Simulation summary

As measured, unstrained MnB (Pnma) has a volume of 8.58 Å³/atom (diffraction). With PET-OMat-S (machine-learned potential), we obtain for MnB (Cmcm) (+1% biaxial strain in the (001) plane) a volume of 8 Å^3/atom.
Calculations on AsBiCs₄O₅ (Cm, monoclinic) with MACE-MPA-0+D3(BJ) (machine-learned potential) yield a volume of 27 Å^3/atom.
Calculations on PtS₄Se₂Zr₂ (Cm, monoclinic) with PET-MAD-S 1.6+D3(BJ) (machine-learned potential) yield a volume of 22 Å^3/atom.
With PET-OMat-S (machine-learned potential), we obtain for HfScRu (Pmmm) a volume of 19 Å^3/atom.
With PET-OMat-S (machine-learned potential), we obtain for CoRu₃Si₅W (P4mm, tetragonal) (-2.4% biaxial strain in the (001) plane) a volume of 12 Å^3/atom.
Calculations on In6P3AsSb2 (P3m1) (-1% uniaxial strain along [0001]) with PBEsol yield a volume of 29 Å^3/atom.
With PBEsol, we obtain for Co₂Se₃ (cobalt(III) selenide) (P2₁/m, monoclinic) (-0.5% uniaxial strain along [001]) a volume of 16 Å^3/atom.
With rev-vdW-DF2, we obtain for PtSe₃TeV (Cm, monoclinic) (+1% biaxial strain in the (100) plane) a volume of 22 Å^3/atom.
With SCAN+rVV10, we obtain for C₁₀H₁₆N₂O₃Se₄ (C2/c, monoclinic) a volume of 11 Å^3/atom.
With WC, we obtain for CaNO₂Ta (I4/mcm, tetragonal) a volume of 12 Å^3/atom.
With r2SCAN, we obtain for PdSiS (Pca21) a volume of 16 Å^3/atom.
With SevenNet-l3i5 (machine-learned potential), we obtain for AgCo₆Rh₃Ru₄ (Pm, monoclinic) a volume of 13 Å^3/atom.
With PBEsol, we obtain for Cs2CdAsH (P21/m) a volume of 33 Å^3/atom.
Calculations on RuWO4 (I41md) with PBEsol yield a volume of 11 Å^3/atom.
With SevenNet-0 (machine-learned potential), we obtain for Pt9LiAg2 (P-3m1) (+0.8% biaxial strain in the (0001) plane) a volume of 16 Å^3/atom.
In the lab, K2ReCl6 (Fm-3m) shows a volume of 26.64 Å³/atom (diffraction). With r2SCAN, we obtain for antifluorite K2ReCl6 (Fm-3m) (remark: not the ground state) a volume of 27 Å^3/atom.
Calculations on CdHg₃S₂Te₂ (R3m, rhombohedral) with MS-PBEl yield a volume of 31 Å^3/atom.
Calculations on Cd5S4Se (R3m) with PET-OMAD-S (machine-learned potential) yield a volume of 25 Å^3/atom.
With rVV10, we obtain for C₆H₁₂Cl₂HgN₄S₃ (P1̄, triclinic) (remark: doubtful: the cell isn't fully relaxed) a volume of 12 Å^3/atom.
When unstrained BaCu3O4 (Cmmm) is measured, the volume is 14.97 Å³/atom (diffraction). With MACE-MPA-0 (machine-learned potential), we obtain for BaCu₃O₄ (Cmmm, orthorhombic) (+0.75% uniaxial strain along [001]) a volume of 16 Å^3/atom.
Calculations on Bi₆Ce₂LaSn₃ (C2/m, monoclinic) (+3% uniaxial strain along [010]) with PBEsol yield a volume of 28 Å^3/atom.
Calculations on Al₄CdSb₄Se (R3m, rhombohedral) with HSE06 yield a volume of 29 Å^3/atom.
Calculations on Ga2ScB3N6 (P-62m) with r²SCAN+D3(BJ) yield a volume of 13 Å^3/atom.
In the lab, PbWO4 (I41/a) shows a volume of 14.89 Å³/atom (diffraction). Calculations on stolzite (lead tungstate) with HSE06 yield a volume of 15 Å^3/atom.